DFT results

PBEsol predicts that orthorhombic InS (under 3 GPa pressure) has a unit-cell parameter a of 4.046 Å, a b-axis lattice constant of 10.75 Å, a cell length c of 3.910 Å, a ρ of 5.735 g/cc, a ⟨dNN⟩ of 2.504 Å and a shortest In–X distance (X in the first shell) of 2.504 Å. Experiment gives InS (Pnnm) a = 4.443, b = 10.642, c = 3.94 Å (diffraction, on the paper's own axes). Experiment gives InS (orthorhombic, Pnnm) at ambient pressure a density of 5.2 g/cm³ (298 K). rev-vdW-DF2 predicts that Mn₂PBr (#160) (under 3 GPa pressure) has a unit-cell parameter a of 3.411 Å, a cell length c of 21.34 Å, a ρ of 5.114 g/cc, a ⟨dNN⟩ of 2.357 Å, a shortest P–X distance (X in the first shell) of 2.186 Å and a distance from P to its farthest first-shell neighbor of 2.186 Å. PBEsol gives rock-salt TiC (Fm-3m) (at 5 GPa) a unit-cell parameter a of 4.267 Å, a ρ of 5.120 g/cc, a ⟨dNN⟩ of 2.133 Å, a shortest C–X distance (X in the first shell) of 2.133 Å, a distance from C to its farthest first-shell neighbor of 2.133 Å and a relative volume change of -1.787 %. As measured, TiC (Fm-3m) at ambient pressure has a = 4.32 Å. As measured, TiC (fcc, Fm-3m) at ambient pressure has a density of 4.93 g/cm³. PBE+U predicts that Bi₃Fe₂NiO₉ (#12) has a unit-cell parameter a of 17.80 Å, a b-axis lattice constant of 7.891 Å, a cell length c of 5.646 Å and a β (conventional cell) of 107.6 degrees. PBE+D3(BJ) predicts that In₅Ga₃Se₆S₂ (#156) (uniaxial strain ∥ [0001]: -0.8%) has a unit-cell parameter a of 3.895 Å, a cell length c of 32.42 Å, a ρ of 5.151 g/cc, a ⟨dNN⟩ of 2.554 Å, a shortest Ga–X distance (X in the first shell) of 2.447 Å and a distance from Ga to its farthest first-shell neighbor of 2.619 Å. r2SCAN predicts that NbMoN₂ (#187) has a unit-cell parameter a of 2.890 Å, a cell length c of 11.51 Å, a ρ of 8.652 g/cc, a ⟨dNN⟩ of 2.198 Å, a shortest Nb–X distance (X in the first shell) of 2.222 Å and a distance from Nb to its farthest first-shell neighbor of 2.223 Å. PBE predicts that ordered Ga₀.₆Al₀.₄N (#119) (uniaxial strain ∥ [001]: +1.5%) has a unit-cell parameter a of 3.162 Å, a cell length c of 22.73 Å, a ρ of 4.868 g/cc, a ⟨dNN⟩ of 1.940 Å, a shortest N–X distance (X in the first shell) of 1.913 Å and a distance from N to its farthest first-shell neighbor of 1.973 Å. PBE predicts that LiMn2S4 (Fd-3m) has a unit-cell parameter a of 9.854 Å, a ρ of 3.403 g/cc, a ⟨dNN⟩ of 2.345 Å, a shortest S–X distance (X in the first shell) of 2.343 Å and a distance from S to its farthest first-shell neighbor of 2.349 Å. PBE+D3(BJ) gives 3R-MoS₂ (-3% equibiaxial strain in (0001)) a unit-cell parameter a of 3.057 Å, a cell length c of 18.26 Å, a ρ of 5.395 g/cc, a ⟨dNN⟩ of 2.380 Å, a shortest S–X distance (X in the first shell) of 2.380 Å and a distance from S to its farthest first-shell neighbor of 2.381 Å. As measured, unstrained MoS2 (3R, R3m) has a = 3.16, c = 18.33 Å and a density of 5.0098 g/cm³ (single crystal). LDA gives CaHfCo₅Ni₅ (#35) a unit-cell parameter a of 4.715 Å, a b-axis lattice constant of 8.109 Å, a cell length c of 7.662 Å, a ρ of 9.145 g/cc, a ⟨dNN⟩ of 2.376 Å and a shortest Hf–X distance (X in the first shell) of 2.547 Å. PBEsol predicts that a two-dimensional (2D) nanosheet of VTe₂ has a unit-cell parameter a of 3.501 Å, a ⟨dNN⟩ of 2.667 Å and a geometric thickness (center to center of the outermost atoms) of 3.481 Å. PBE predicts that BaAg₂Se₂ (#139) (+1% equibiaxial strain in (001)) has a unit-cell parameter a of 4.286 Å, a cell length c of 14.03 Å, a ρ of 6.582 g/cc, a ⟨dNN⟩ of 2.933 Å, a shortest Se–X distance (X in the first shell) of 2.796 Å and a distance from Se to its farthest first-shell neighbor of 2.796 Å. PBE gives Fe₄Co₃Ni (#65) (uniaxial strain ∥ [010]: -1.5%) a unit-cell parameter a of 5.680 Å, a b-axis lattice constant of 11.10 Å, a cell length c of 2.909 Å, a ρ of 8.310 g/cc, a ⟨dNN⟩ of 2.456 Å and a shortest Ni–X distance (X in the first shell) of 2.474 Å. PBEsol predicts that BiScAl₂O₆ (#121) has a unit-cell parameter a of 5.198 Å, a cell length c of 7.453 Å, a ρ of 6.662 g/cc, a ⟨dNN⟩ of 1.969 Å, a shortest Al–X distance (X in the first shell) of 1.863 Å and a distance from Al to its farthest first-shell neighbor of 1.911 Å. rev-vdW-DF2 predicts that Al3B3N4P2 (P3m1) has a unit-cell parameter a of 2.944 Å, a cell length c of 21.28 Å, a ρ of 2.405 g/cc and a ⟨dNN⟩ of 1.815 Å. PBEsol predicts that Ga₆N₅P (#8) (+4.5% equibiaxial strain in (001)) has a unit-cell parameter a of 12.74 Å, a b-axis lattice constant of 3.438 Å, a cell length c of 7.609 Å, a ρ of 5.397 g/cc, a ⟨dNN⟩ of 2.005 Å and a shortest N–X distance (X in the first shell) of 1.963 Å. PBEsol predicts that Li₂AgAl (#216) has a unit-cell parameter a of 6.244 Å, a ρ of 4.059 g/cc and a ⟨dNN⟩ of 2.704 Å. Experiment gives Li2AgAl (F-43m) a = 6.35 Å (diffraction). PBE+D3(BJ) predicts that Ga2TeSe (R3m) (-0.75% biaxial strain in the (0001) plane) has a unit-cell parameter a of 3.909 Å, a cell length c of 24.41 Å, a ρ of 5.339 g/cc, a ⟨dNN⟩ of 2.508 Å, a shortest Se–X distance (X in the first shell) of 2.521 Å and a distance from Se to its farthest first-shell neighbor of 2.521 Å. PBEsol predicts that TiNbRu₂ (#123) (+2% equibiaxial strain in (001)) has a unit-cell parameter a of 4.462 Å, a cell length c of 3.029 Å, a ρ of 9.442 g/cc, a ⟨dNN⟩ of 2.696 Å, a shortest Ti–X distance (X in the first shell) of 2.696 Å and a distance from Ti to its farthest first-shell neighbor of 2.696 Å. PBE+U gives Na₄Co₂O₅ (#14) a unit-cell parameter a of 5.922 Å, a b-axis lattice constant of 5.766 Å, a cell length c of 9.011 Å and a β (conventional cell) of 106.8 degrees. LDA gives Pb2TiVO6 (Pmm2) a unit-cell parameter a of 3.847 Å, a b-axis lattice constant of 7.697 Å, a cell length c of 3.848 Å, a ρ of 8.879 g/cc and a ⟨dNN⟩ of 2.066 Å. PBEsol predicts that ZrTa₃Si₄ (#6) has a unit-cell parameter a of 5.040 Å, a b-axis lattice constant of 3.779 Å, a cell length c of 6.524 Å, a ρ of 9.975 g/cc, a ⟨dNN⟩ of 2.515 Å and a β (conventional cell) of 90.73 degrees. PBEsol predicts that FeB-type ZrGe has a unit-cell parameter a of 7.017 Å, a b-axis lattice constant of 3.893 Å, a cell length c of 5.363 Å, a ρ of 7.430 g/cc and a ⟨dNN⟩ of 2.678 Å. PBEsol predicts that AgLiS (#63) (remark: doubtful) has a unit-cell parameter a of 4.619 Å and an average distance from the Li site to its 3 nearest neighbors of 2.446 Å.